DFT results

half-Heusler TiCoSb, (111)-plane biaxial strain: -3% | PBE | volume 16.7 Å³ per atom
VWGe2Si2 (space group P4/mmm), -2% biaxial strain in the (001) plane | SevenNet-0 (machine-learned potential) | volume 13.7 Å³ per atom
ordered Ba₀.₅Sr₀.₅HfO₃ (space group P4/mmm, tetragonal), 7.5 GPa | PET-OMat-S (machine-learned potential) | volume 13.9 Å³ per atom
xenotime YPO₄ (space group I4₁/amd, tetragonal) | PBEsol | volume 11.9 Å³ per atom; vs expt.: volume 11.87 Å³/atom (diffraction)